NaIn(CO3)2 (#148) | an optimally tuned hybrid (PBE-based) | tuned short-range Hartree–Fock exchange fraction 33.1 % | Wannier function spread (tuning orbital) 1.90 Å²
L12 Fe3Ge | DFT (r2SCAN) | shear modulus of elasticity 74 GPa | Young's modulus 193 GPa
Tb2MgTiO6 (#14) | r2SCANh, of the electrons alone, at long wavelengths | Δn 0.048 | refractive index 2.073
BaPd2Al5 (#71) | DFT (r2SCAN) | formation energy from the elements -0.6 eV/atom
Lu2V2O7 (C2/m) | an independent-particle absorption spectrum (r2SCAN, shifted to HSE06's gap) (remark: by direct transitions alone, 0.21 eV above the indirect gap) | photon energy at α = 1 × 10⁴ cm⁻¹ 1.39 eV
BaBiZnF7 (#14) | r2SCAN+rVV10 | Brillouin figure (n⁷p²/ρv)_max 170 10⁻⁹ m² s/kg | highest photoelastic stress coefficient 10.2 per TPa
Ba3RhZn2 (#62) | DFT (r2SCAN) | volume per atom 34 Å³ per atom
stannite CuZn2GaSe4 (I-42m) | strained cells' levels (r2SCAN, without spin-orbit coupling) | CBM deformation potential E_def 6.5 eV
wolframite-type ScTaO4 (P2/c) | r2SCANh | computed bandgap energy 5.6 eV
Sc3AgO (#140), (1 0 1) surface plane | r2SCAN+rVV10 | work function Φ 3.9 eV
SrMo2O4(AsO4)2 (#14) | r2SCAN+rVV10 | incompressibility 62 GPa
AgZnGaSe3 (#9) | DFT (r2SCAN) | volume per atom 24 Å³ per atom
CaWN3 (#12) | G0W0 with spin-orbit coupling | computed bandgap energy 1.4 eV
magnesium telluride (MgTe) (#216) | r2SCAN+rVV10 | volume per atom 33 Å³ per atom [measured: MgTe (P63mc): volume = 32.42 Å³/atom (diffraction)]
Cu2HfGa (#225), (1 1 1) surface plane | DFT (r2SCAN) | E_surf 1.8 J/m2
Mg2SnF6 (#162) | hybrid DFT (HSE06) | computed minimum direct band gap 5.61 eV
ordered Cd0.75Zn0.25Se (#215) | Boltzmann equation in the hybrid HSE06 | coherence (tunnelling) conductivity normalised to total κ_L at room temperature (HSE06 + BTE) 2.04 % | ratio of κ_L along the most conductive direction to that along the least conductive at room temperature (Boltzmann transport, HSE06) 1.00 | HSE06 Boltzmann-transport lattice thermal conductivity κ_l along the poorest-conducting direction at room temperature 6.92 W m⁻¹ K⁻¹ | avg. phonon linewidth/frequency (300 K, BTE, HSE06) 2.12 % | average lattice thermal conductivity at room temperature (HSE06) 6.92 W m⁻¹ K⁻¹
LiLuSe2 (R-3m) | DFT (r2SCAN) | shear modulus of elasticity 30 GPa | Young's modulus 74 GPa
Na2MnSnS4 (#5) | r2SCAN+rVV10, with HSE06's ε∞ | static relative permittivity 9
Er5Ge3C (#193), (10-11) surface plane | DFT (r2SCAN) | E_surf 1.2 J/m2
Lu3AlO6 (#148) | DFT (r2SCAN) | a-axis lattice thermal conductivity at room temperature (r2SCAN, phonon BTE) 11.95 W m⁻¹ K⁻¹ | κ_L along b at room temperature (r2SCAN, phonon BTE) 11.95 W m⁻¹ K⁻¹ | c-axis lattice thermal conductivity at room temperature from the Boltzmann transport equation with r2SCAN 10.60 W m⁻¹ K⁻¹ | phonon mean free path at 50% cumulative lattice thermal conductivity at room temperature (BTE, r2SCAN) 127.8 nm | average LTC at room temperature excluding isotope scattering, from r2SCAN Boltzmann transport calculations 11.50 W m⁻¹ K⁻¹ | τ_4ph⁻¹/τ_tot⁻¹ for heat-carrying modes (r2SCAN-BTE, T = 300 K) 2.0 %
SnP2Se3S3 (#146) | strained cells' levels (r2SCAN, without spin-orbit coupling) | deformation potential constant for holes 1.6 eV
Y3AlC (#221) | DFT (r2SCAN) (remark: only rough, in a semimetal) | median-to-maximum ratio of the plasma frequencies along the three principal axes 1
SrMgIn3 (#119) | DFT (r2SCAN) | bulk resistivity at room temperature 19 micro-ohm cm